First-principles data

Crystal & Space group & Case & Method & Remark & Result & observed \\
\hline
SiSn & P63/mmc & (0001) surface, 13.8 Å film, hydrogen-capped & DFT-PBEsol & - & ionization potential 4.52 eV & - \\
ZrTiPt2Sn2 & R3m & - & DFT-HSE06 & - & theoretical largest eigenvalue gap in the neighborhood of the Fermi level 1.308 eV; theoretical energy gap between occupied and unoccupied states 1.308 eV & - \\
Al$_2$ScYN$_4$ & Cmmm, no. 65 & - & DFT-PBE & doubtful: the cell and its end members may not have kept one structure & alloy formation enthalpy from the Cmmm parent compounds YSc$_3$N$_4$ and YAl$_3$N$_4$ 161.1 meV/atom & - \\
wurtzite beryllium telluride(11-20) slab & - & 16.0 Å thick film & DFT-HSE06 & - & theoretical energy band gap 2.94 eV & bulk BeTe (zinc blende, F-43m): band gap 2.8 eV (300 K, indirect, optical reflection) \\
wurtzite aluminum arsenide & P6$_3$mc, no. 186 & Be$_\text{Al}$ defect, 1 out of 18 & DFT-PBE & doubtful & substitution energy 1.26 eV & - \\
SrBaF$_2$I$_2$ & Imma, no. 74 & - & DFT-PBEsol & doubtful: it includes the strain energy of another functional's geometry & alloy formation enthalpy from the P4/nmm parent compounds BaFI and SrFI 15.73 meV/atom & - \\
Nb & Im-3m & (111) surface, 4.8 Å film & rev-vdW-DF2 & doubtful: it includes the strain energy of another functional's geometry & specific surface energy 2.66 J m⁻² & Nb (Im-3m): mean surface energy 2.1 J/m² (high temperature, near melting point) \\
WNbSi$_4$ & Cmmm, no. 65 & neutral Nb$_\text{W}$ defect, pure-element reservoirs, 36-atom supercell & DFT-PBEsol & - & defect formation energy -0.30 eV & - \\
PtSeTe & P3m1, no. 156 & neutral Pt$_\text{Se}$ defect, pure-element reservoirs, 27-atom supercell & PET-OMAD-S (machine-learned potential) & - & defect formation energy 1.28 eV & - \\
WMoS2Se2 & P-6m2 & neutral Se-on-Mo antisite, 24-atom cell & rev-vdW-DF2 & - & theoretical largest eigenvalue gap in the neighborhood of the Fermi level 0.207 eV; theoretical energy gap between occupied and unoccupied states 0.000 eV & WMoS2Se2 (alloy, P63/mmc): optical gap 1.74 eV (nanostructure, UV-Vis absorbance) \\
NbTa & Pm-3m, no. 221 & - & DFT-r2SCAN & - & atomic volume 18.1 A^3/atom & - \\
Fe$_2$MoB$_4$(001) slab & Immm, no. 71 & 6.3 Å thick film & DFT-PBEsol & - & average DOS within approximately ±0.2 eV of the Fermi level 0.577 states/eV per atom; spin polarization near the Fermi level -27.35 %; largest atomic spin magnetic moment 1.566 Bohr magnetons & - \\
H$_4$MgZnO$_4$ & C2/m, no. 12 & Cu$_\text{Mg}$ defect, 1 out of 4 & DFT (LDA) & - & net spin magnetisation per cell 1 Bohr magnetons; largest atomic spin magnetic moment 0.603 Bohr magnetons & - \\
ilmenite nickel titanate & R-3, no. 148 & - & DFT-r2SCAN & - & atomic volume 10.0 A^3/atom & volume 10.08 Å³/atom (diffraction) \\
lithium zinc germanate & C2/m, no. 12 & - & DFT-PBEsol & - & formation energy -1.87 eV/atom & - \\
AgInMgSr & I4/mmm, no. 139 & - & DFT-PBEsol & - & formation energy -0.21 eV/atom & - \\